Ni$_3$Sc$_2$S$_2$ (space group R$\bar{3}$m, #166) by DFT (PBEsol) -> incompressibility 108 GPa
BeSnS$_2$ (space group P$\bar{4}$m2, #115) by DFT (PBEsol) -> D(E) averaged from about 0.2 eV below to about 0.2 eV above E$_F$ 0.260 states/eV per atom, average Fermi velocity 3.674 10⁵ m/s
ordered Sc$_{0.5}$Ga$_{0.5}$N (space group R$\bar{3}$m, #166) by DFT (PBE) -> computed minimum vertical band gap 2.894 eV
rhodium aluminide (space group R$\bar{3}$m, #166) by DFT (PBEsol) -> polycrystalline shear modulus in the Voigt-Reuss-Hill approximation 110.5 GPa, VRH Young's modulus 282.7 GPa, stiffness matrix element C11 366.5 GPa, stiffness matrix element C12 142.7 GPa, stiffness matrix element C13 132.0 GPa, stiffness matrix element C33 374.1 GPa
calcite-type indium orthoborate by DFT (PBEsol) -> incompressibility 167 GPa [experiment: bulk modulus = 158 GPa (synchrotron powder XRD in a diamond anvil cell at room temperature)]
cubic perovskite caesium calcium bromide (space group Pm$\bar{3}$m, #221) by DFT (PBEsol) (remark: without LO-TO splitting) -> highest-frequency Γ mode without LO–TO splitting 208 cm-1
Al2PAs (space group P-4m2) by DFT (PBEsol) -> hole effective mass (harmonic mean over directions) 0.281 mₑ, polycrystalline shear modulus in the Voigt-Reuss-Hill approximation 42.73 GPa, VRH Young's modulus 108.7 GPa, stiffness matrix element C11 145.1 GPa, stiffness matrix element C12 33.47 GPa
zinc silicon nitride (space group R$\bar{3}$m, #166), +1.6% biaxial strain in (0001), no Poisson relaxation by DFT (PBE) -> computed band gap 1.9 eV